Within GGA-PBE, tetragonal MnCoNi6 (space group P4/mmm, #123) is found to have an electronic density of states near the Fermi level (within about 0.2 eV) of 1.133 states/eV per atom, a spin polarization near the Fermi level of -59.85 % and a largest single-site spin moment (m_max) of 3.205 μB.
Within MS2, hcp Ru (at 7.5 GPa) is found to have an electronic density of states near the Fermi level (within about 0.2 eV) of 0.757 states/eV per atom and an average Fermi velocity of 6.789 10⁵ m/s.
cubic V3Al (space group Pm-3n, #223) was studied in r²SCAN, where its electronic density of states near the Fermi level (within about 0.2 eV) equals 1.817 states/eV per atom.
A two-dimensional structure of PtSeTe (+1% biaxial strain in its plane) was studied in LDA (VWN), where its electronic density of states near the Fermi level (within about 0.2 eV) equals 0.309 states/eV per atom.
Within LDA, trigonal Mn2ZnTe3 (space group P-3m1, #164) (-1.5% uniaxial strain along [0001], other dimensions held) is found to have an electronic density of states near the Fermi level (within about 0.2 eV) of 0.712 states/eV per atom, a spin polarization near the Fermi level of -35.65 %, a largest single-site spin moment (m_max) of 3.367 μB, a total energy per atom referenced to zero strain of 1.334 meV/atom and a longitudinal stress in uniaxial tension (+) or compression (−) of -1.379 GPa.
monoclinic Ta3NiSi4 (space group Pm, #6) (-4.5% biaxial strain in the (001) plane, other dimensions held) was studied in GGA-PBEsol (remark: doubtful: the average over energy may be far from the value at the Fermi level itself, and can even change the other way), where its electronic density of states near the Fermi level (within about 0.2 eV) equals 0.394 states/eV per atom.
MnCoP (space group P-62m) was studied in WC, where its electronic density of states near the Fermi level (within about 0.2 eV) equals 0.557 states/eV per atom, its spin polarization near the Fermi level equals -36.58 % and its largest single-site spin moment (m_max) equals 2.676 μB.
ScYAl2As4 (space group I4/mmm) was studied in r²SCAN, where its electronic density of states near the Fermi level (within about 0.2 eV) equals 0.202 states/eV per atom.
Ta (space group Fm-3m) was studied in GGA-PBE, where its electronic density of states near the Fermi level (within about 0.2 eV) equals 1.230 states/eV per atom and its average Fermi velocity equals 5.523 10⁵ m/s.
trigonal GaB3N2P2 (space group P3m1, #156) was studied in GGA-PBE, where its electronic density of states near the Fermi level (within about 0.2 eV) equals 0.181 states/eV per atom.
SrHg2 (space group P6/mmm) was studied in PBEsol+D3(BJ), where its electronic density of states near the Fermi level (within about 0.2 eV) equals 0.612 states/eV per atom.
tetragonal VMnN (space group I41md, #109) (+1.5% uniaxial strain along [100]) was studied in GGA-PBE (remark: doubtful), where its electronic density of states near the Fermi level (within about 0.2 eV) equals 0.535 states/eV per atom, its spin polarization near the Fermi level equals -30.04 %, its largest single-site spin moment (m_max) equals 1.758 μB, its total energy per atom referenced to zero strain equals 1.927 meV/atom and its longitudinal stress in uniaxial tension (+) or compression (−) equals 4.151 GPa.
tetragonal YGaN2 (space group P4/mmm, #123) (on the lattice of YInN2) was studied in GGA-PBE (remark: doubtful), where its electronic density of states near the Fermi level (within about 0.2 eV) equals 0.171 states/eV per atom.
Within r²SCAN, hexagonal NbWS2Se2 (space group P-6m2, #187) (at 1.5 GPa) is found to have an electronic density of states near the Fermi level (within about 0.2 eV) of 0.435 states/eV per atom.
hexagonal AuTlO2 (space group P63/mmc, #194) was studied in r²SCAN (remark: doubtful), where its electronic density of states near the Fermi level (within about 0.2 eV) equals 0.255 states/eV per atom.
hexagonal HfCo3C2 (space group P6/mmm, #191) (on the lattice of HfCo3B2) was studied in revPBE, where its electronic density of states near the Fermi level (within about 0.2 eV) equals 0.710 states/eV per atom and its largest single-site spin moment (m_max) equals 0.001 μB.
rock salt ZrN (space group Fm-3m, #225) (-3% biaxial strain in the (001) plane) was studied in GGA-PBE, where its electronic density of states near the Fermi level (within about 0.2 eV) equals 0.322 states/eV per atom, its average Fermi velocity equals 10.20 10⁵ m/s, its total energy per atom referenced to zero strain equals 46.26 meV/atom and its avg. in-plane stress (+ = tension) equals -21.77 GPa.
Within GGA-PBE, tetragonal FeCo2CSn (space group P4/mmm, #123) (+1.5% biaxial strain in the (001) plane, other dimensions held) is found to have an electronic density of states near the Fermi level (within about 0.2 eV) of 0.665 states/eV per atom, a largest single-site spin moment (m_max) of 1.472 μB, a total energy per atom referenced to zero strain of 7.805 meV/atom and an avg. in-plane stress (+ = tension) of 6.729 GPa.
Within GGA-PBE, HfTa3C4 (space group C2/m) (-2% biaxial strain in the (100) plane) is found to have an electronic density of states near the Fermi level (within about 0.2 eV) of 0.273 states/eV per atom.
Within GGA-PBEsol, B2 NiAl (space group Pm-3m) is found to have an electronic density of states near the Fermi level (within about 0.2 eV) of 0.410 states/eV per atom, a polycrystalline shear modulus in the Voigt-Reuss-Hill approximation of 79.34 GPa, an isotropic Young's modulus in the Voigt–Reuss–Hill (VRH) scheme of 206.5 GPa, a single-crystal elastic constant C11 of 224.7 GPa, a single-crystal elastic constant C12 of 147.8 GPa and a single-crystal elastic constant C44 of 128.3 GPa. When it is measured, the shear modulus is 76 GPa, the Young's modulus is 188 GPa (B2, polycrystal, 298 K, stoichiometric), the C11 is 204.6 GPa (single crystal), the C12 is 143.2 GPa (single crystal) and the C44 is 112 GPa (B2, single crystal, 298 K).
Within GGA-PBE, trigonal NbWS2Te2 (space group P3m1, #156) (-0.5% uniaxial strain along [1-100]) is found to have an electronic density of states near the Fermi level (within about 0.2 eV) of 0.635 states/eV per atom.
Within WC, tetragonal Cs2AgPBr6 (space group P4/mmm, #123) is found to have an electronic density of states near the Fermi level (within about 0.2 eV) of 0.152 states/eV per atom.
Within RPBE, orthorhombic NbW2Mo (space group Pmmm, #47) is found to have an electronic density of states near the Fermi level (within about 0.2 eV) of 0.428 states/eV per atom and an average Fermi velocity of 7.370 10⁵ m/s.
rhombohedral AgCu3Ni2Sn2 (space group R3m, #160) was studied in revPBE, where its electronic density of states near the Fermi level (within about 0.2 eV) equals 0.397 states/eV per atom.